Li4ZrTiSi2O10 [P4mm]
functional: RPBE
calculated E_g^dir: 3.643 eV

AgCuAl [C2/m], +1.5% biaxial strain in the (001) plane
functional: r2SCAN+rVV10
average DOS within approximately ±0.2 eV of the Fermi level: 0.228 states/eV per atom

tin germanide SnGe [P63mc], pressure: 1.5 GPa
functional: DFT (PBEsol)
(V − V_0)/V_0: -2.612 %

intermetallic HfTi [Pm-3m]
functional: DFT (PBE)
E_form: 0.14 eV atom⁻¹

indium gallium arsenide In3GaAs4 [Pm], at the lattice parameters of In3GaP4
functional: DFT (PBE)
remark: doubtful: the gap is so narrow that the bands may be crossed or inverted
calculated E_g^dir: 0.077 eV
experiment: unstrained In3GaAs4 (alloy, F-43m): band gap 0.57 eV (13 K, photoluminescence)

CaSc2FeO6 [R-3]
functional: DFT (PBEsol)
calculated VBM–CBM gap: 0.00 eV

potassium perruthenate [I41/a]
functional: AM05
magnetic moment: 0.16 μ_B/atom

magnesium zinc oxide MgZnO2 [R3m], (0001) plane strained biaxially by +1.5%, remaining dimensions unchanged
functional: HSE06@PBE
calculated VBM–CBM gap: 3.25 eV
experiment: Mg0.5Zn0.5O (alloy): band gap 4.5 eV (film)

GeSi2C2Sn [Cm], (100) plane strained biaxially by +1.5%, remaining dimensions unchanged
functional: DFT (PBEsol)
average DOS within approximately ±0.2 eV of the Fermi level: 0.113 states/eV per atom
ΔE vs. the undeformed cell: 6.281 meV/atom
direction-averaged in-plane stress σ_ip (positive for tension): 4.351 GPa

Sn2OS [P-4m2]
functional: HSE06@PBE
calculated VBM–CBM gap: 0.58 eV

Cs6OBr4 [R-3c], -1.6% biaxial strain in the (0001) plane
functional: PET-OMAD-S (machine-learned potential)
atomic volume: 40.3 A^3/atom

VMoN2 [P63/mmc]
functional: AM05
E_form: -1.16 eV atom⁻¹

tungsten niobium carbide WNbC2 [P4/mmm], at the lattice parameters of TaNbC2
functional: DFT (PBEsol)
bulk modulus B: 304 GPa

cesium rubidium lithium chloride CsRbLi4Cl6 [C2/m], -0.5% equibiaxial strain in (001)
functional: DFT (PBE)
m_e*: 0.44 m0

InScGaAlO6 [R3]
functional: AM05
remark: doubtful
hole eff. mass (directional harmonic avg.): 7.180 m0

LaSi2TaO8 [I-4m2], pressure: 5 GPa
functional: DFT (PBEsol)
atomic volume: 11.5 A^3/atom

intermetallic Er4Ni9In13 [P-6m2]
functional: DFT (PBE)
lattice constant a: 11.83 Å
lattice parameter c: 4.186 Å

rock-salt magnesium selenide
functional: DFT (PBE)
calculated VBM–CBM gap: 1.82 eV
experiment: MgSe (zinc blende, F-43m): band gap 4.05 eV (300 K)

HfZr2SnO8 [Pmm2]
functional: DFT (PBE)
remark: doubtful
hole eff. mass (directional harmonic avg.): 1.525 m0

barium zirconium titanium oxide Ba2ZrTiO6 [P4/mmm]
functional: DFT (PBEsol)
remark: doubtful
m_e*: 0.66 m0

2H-aluminum nitride, +0.8% strain applied along the [0001] axis
functional: DFT (LDA)
hole eff. mass (directional harmonic avg.): 0.719 m0
ΔE vs. the undeformed cell: 0.594 meV/atom
uniaxial stress (tension positive): 2.632 GPa

rutile-type ruthenium(IV) oxide
functional: DFT (PBE)
elastic constant C33: 527.0 GPa
elastic constant C44: 112.8 GPa

Li2FeP2S6 [P312], +1.5% biaxial strain in the (0001) plane
functional: DFT (PBEsol)
atomic volume: 18.4 A^3/atom

phenacite-type germanium nitride, +2% equibiaxial strain in (0001)
functional: HSE06@PBE
calculated VBM–CBM gap: 2.73 eV